DFT-PBEsol run on Fe5Pt4Co in #123 finished: stiffness matrix element C13 = 176.3 GPa, stiffness matrix element C33 = 329.5 GPa, stiffness matrix element C44 = 122.1 GPa, maximum spin magnetic moment on a single atom = 2.905 Bohr magnetons, VRH Poisson's ratio = 0.302, polycrystalline P-wave velocity = 5.049 km/s
PET-MAD-S 1.6 (machine-learned potential) run on HfPd9Si2 in #123 finished: stiffness matrix element C44 = 83.45 GPa, VRH Poisson's ratio = 0.327, polycrystalline P-wave velocity = 4.830 km/s, speed of sound (shear waves, polycrystal) = 2.447 km/s, θD from the mean sound velocity = 333.1 K
DFT-PBEsol run on Fe2Sb3 in #167, -1.5% biaxial strain in the (0001) plane finished: N(E) within ~0.2 eV of EF = 0.746 states/eV per atom, spin polarization near the Fermi level = -22.77 %, maximum spin magnetic moment on a single atom = 0.492 Bohr magnetons, magnetocrystalline anisotropy K per atom (K > 0 for an easy axis) = 0.040 meV per atom, magnetocrystalline anisotropy energy per unit volume (positive values favor an easy axis) = 0.348 MJ/m³, orbital magnetic moment μL of the most magnetic species = 0.023 Bohr magnetons
HSE12s run on AuIn2 in #140 finished: cell volume per atom = 22.3 Å³/atom; vs measured: AuIn2 (Fm-3m): volume = 22.91 Å³/atom (diffraction)
rev-vdW-DF2 run on Mg2CdS2Te in #156 finished: N(E) within ~0.2 eV of EF = 0.104 states/eV per atom
hybrid DFT (HSE06) run on Ca4Zr3O10 in I4/mmm finished: a = 4.103 Å, c-axis length = 28.33 Å, density = 4.135 g/cm^3, average nearest-neighbor distance = 2.159 Å, shortest O–neighbor distance in the first coordination shell = 2.038 Å, longest O bond length in the first coordination shell = 2.182 Å
DFT-PBEsol run on CoGaGe in Pnma, -2.25% biaxial strain in the (001) plane finished: N(E) within ~0.4 eV of EF = 0.580 states/eV per atom, E_strained − E_unstrained = 8.810 meV per atom, mean in-plane stress (negative in compression) = -4.684 GPa
PET-MAD-S 1.6 (machine-learned potential) run on Li2AgAuAs4 in #1 finished: softest optical mode frequency at q = 0 (negative if unstable) = 37.25 cm⁻¹
PET-OMAD-S (machine-learned potential) run on ordered AlAs0.8Sb0.2 in #166 finished: stiffness matrix element C44 = 42.01 GPa, VRH Poisson's ratio = 0.296, polycrystalline P-wave velocity = 4.996 km/s, speed of sound (shear waves, polycrystal) = 2.687 km/s, θD from the mean sound velocity = 334.7 K
MS-PBEl run on Rb4HfSe4 in I-42m finished: reciprocal of the direction-averaged inverse hole effective mass = 2.995 m0
DFT (r2SCAN) run on In2GaAlN4 in #44 finished: reciprocal of the direction-averaged inverse hole effective mass = 0.727 m0
DFT-PBEsol run on TiIr2 in #227 finished: K0 = 273 GPa
TASK run on C2H6Zn in #14, at 8 GPa finished: reciprocal of the direction-averaged inverse hole effective mass = 1.427 m0
WC run on In3TiCu2O6 in #12 (remark: doubtful) finished: spin polarization near the Fermi level = 13.18 %, maximum spin magnetic moment on a single atom = 0.475 Bohr magnetons
SCAN+rVV10 run on Nb2V2B3 in #12, on the lattice of Nb2V2C3 finished: N(E) within ~0.2 eV of EF = 0.364 states/eV per atom
AM05 run on γ-Ti3O5 finished: N(E) within ~0.4 eV of EF = 0.717 states/eV per atom
MACE-MPA-0 (machine-learned potential) run on Cu8Ru in I4/mmm finished: softest optical mode frequency at q = 0 (negative if unstable) = 122.5 cm⁻¹
hybrid DFT (HSE06) run on TiAu4 in #87, -2% biaxial strain in the (001) plane finished: cell volume per atom = 16.8 Å³/atom
DFT (LDA) run on Se2S in #4, at 2 GPa (remark: doubtful) finished: cell volume per atom = 21.4 Å³/atom
PET-MAD-S 1.6 (machine-learned potential) run on TaW7 in #123, +2% biaxial strain in the (100) plane finished: E_strained − E_unstrained = 15.85 meV per atom, mean in-plane stress (negative in compression) = 7.623 GPa
DFT (r2SCAN) run on CdRuNi2C in #123, +4.5% uniaxial strain along [100], other dimensions held finished: N(E) within ~0.2 eV of EF = 0.439 states/eV per atom, uniaxial stress (tension positive) = 12.18 GPa
DFT-PBEsol run on HfZn3Ga3 in #166 finished: N(E) within ~0.2 eV of EF = 0.275 states/eV per atom, Hill-averaged shear modulus GH = 50.79 GPa, Young's modulus (Voigt–Reuss–Hill average) = 127.9 GPa, stiffness matrix element C11 = 188.4 GPa, stiffness matrix element C12 = 57.12 GPa, stiffness matrix element C13 = 39.49 GPa
SevenNet-0 (machine-learned potential) run on Ti3SiO in #221 finished: softest optical mode frequency at q = 0 (negative if unstable) = 126.9 cm⁻¹
hybrid DFT (HSE06) run on α-quartz SiO2, +1.5% shear strain between [0001] and [11-20] finished: average electron effective mass = 0.51 m0; vs measured: SiO2 (amorphous): electron mass = 0.5 m_e (film, tunnelling effective mass, thermally grown thin oxide, Fowler-Nordheim tunnelling)
DFT (r2SCAN) run on MoCoSi in #62 finished: a = 6.019 Å, lattice parameter b = 3.586 Å, c-axis length = 6.879 Å, density = 8.186 g/cm^3, average nearest-neighbor distance = 2.335 Å
HLE17 run on Sc2Pd3Ag in #99, -1% biaxial strain in the (001) plane finished: N(E) within ~0.2 eV of EF = 0.594 states/eV per atom
RPA@r²SCAN run on CdTiN2 in #156 finished: formation energy from the elements = -0.60 eV/atom
PET-OMAD-S (machine-learned potential) run on Nb6AlSb in #200 finished: formation energy from the elements = -0.26 eV/atom
WC run on CrNbO3 in R-3 finished: N(E) within ~0.2 eV of EF = 0.445 states/eV per atom, spin polarization near the Fermi level = 13.08 %, maximum spin magnetic moment on a single atom = 2.103 Bohr magnetons
M05 run on SrRuFeO6 in #163, -1.5% biaxial strain in the (0001) plane (remark: doubtful) finished: maximum spin magnetic moment on a single atom = 2.700 Bohr magnetons
hybrid DFT (HSE06) run on MgHg2Hf3Ti3Ag3 in #35, +0.5% uniaxial strain along [010] finished: calculated band gap = 0.00 eV
DFT (r2SCAN) run on InPbSb in #160 finished: density = 7.718 g/cm^3, average nearest-neighbor distance = 3.064 Å, a = 4.433 Å, c-axis length = 33.66 Å, mean distance d_avg of the 6 nearest atoms from the Pb site = 3.253 Å